First-principles data

Compound  Space group  System  Functional  Remark  Theoretical band gap [eV]  experiment
Sr2SnS4  Ama2, #40  -1% uniaxial strain along [100]  GLLB-SC  -  4.56  -
TiVMnFe  P4mm, #99  at 5 GPa  LAK  -  0.00  -
Fe5Co3Pt2  P4/mmm, #123  -1% biaxial strain in the (001) plane  DFT (PBEsol)  -  0.00  -
Mg5S3SeTe  Imm2  -  HSE03  -  2.46  -
TaGeC2  P3m1, #156  on the lattice of TaSiC2  revPBE  -  0.00  -
rhombohedral BaTiO3  R3m  +3% biaxial strain in the (0001) plane, other dimensions held  GW (G0W0@PBE)  -  4.25  unstrained BaTiO3 (P4mm): band gap 3.1 eV (powder, diffuse reflectance)
ScAsSe2Te  -  nanosheet  hybrid DFT (HSE06)  -  1.86  -
aluminum tantalate (AlTaO4)  C2/m, #12  -  HSE06@PBE  -  5.97  -
iron phosphorus trisulfide (FePS3)  C2/m, #12  -  optB88-vdW  -  0.00  -
W3ReS2Se6  Pm, #6  +1.5% biaxial strain in the (001) plane  GFN1-xTB (tight binding)  -  0.00  -
PbSi9  R3m, #160  -  DFT (LDA)  -  0.00  -
SnSSe  -  sheet  DFT (PBE)  -  0.87  -
Sn2GePb  P-4m2, #115  -  vdW-DF2  -  0.00  -
Mg6S5Se  P3m1, #156  -  DFT (LDA)  -  2.38  -
alpha-MoB2  P6/mmm  -2% biaxial strain in the (0001) plane  DFT (PBEsol)  -  0.00  unstrained MoB2 (hexagonal, P6/mmm): band gap 0 eV (metallic, no gap)
PbSnCSe  P3m1, #156  on the lattice of PbSnCS  DFT (LDA)  -  0.00  -
HfPtS2Se2  -  nanosheet, +3.2% biaxial strain in its plane  SCAN  -  1.06  -
Pd4Se  P-42_1c, #114  +0.5% biaxial strain in the (001) plane  LAK  -  0.00  unstrained Pd4Se (P-421c): band gap 0 eV (a metal, no gap)
anatase (titanium dioxide)  -  -  PBEsol0  -  4.34  band gap 3.17 eV (powder, 295 K, diffuse reflectance)
InAl2P3  P3m1, #156  -  hybrid DFT (HSE06)  -  2.00  -
Fe  Im-3m  -0.8% biaxial strain in the (001) plane  WC  -  0.00  unstrained Fe (Im-3m): band gap 0 eV (a metal, no gap)
t-selenium  -  -  PBEsol+D3(BJ)  doubtful: the gap is so narrow that the bands may be crossed or inverted  0.13  band gap 1.8 eV (hexagonal selenium, quoted experimental value)
magnesium oxide (MgO)  -  +1.5% uniaxial strain along [111]  GW (G0W0@PBE)  -  6.67  unstrained MgO (Fm-3m): band gap 7.8 eV (direct)
ThAu  Cmcm, #63  -  r2SCAN+SOC  -  0.00  -
SnCdO2  P4mm, #99  -  HSE06@PBE  -  1.12  -
MnPtAgPb  P-43m  -  SCAN  -  0.00  -
Ti4AlN3  P63/mmc  +2% biaxial strain in the (0001) plane, other dimensions held  DFT (PBE)  -  0.00  unstrained Ti4AlN3 (P63/mmc): band gap 0 eV (a metal, no gap)
GeSi2  Cm  +2% uniaxial strain along [010], other dimensions held  r2SCAN+rVV10  -  0.53  -
ordered ZnS0.5Se0.5  P3m1, #156  -  DFT (LDA)  -  1.34  -
TiHfCN  Pm, #6  +1.6% uniaxial strain along [001]  DFT (r2SCAN)  -  0.00  -
cubic K3Bi  Fm-3m  -  rev-vdW-DF2  -  0.21  -
hafnium silicate (HfSiO4)  F-43m, #216  -  GW (G0W0@PBE)  -  7.05  HfSiO4 (amorphous): band gap 6.0 eV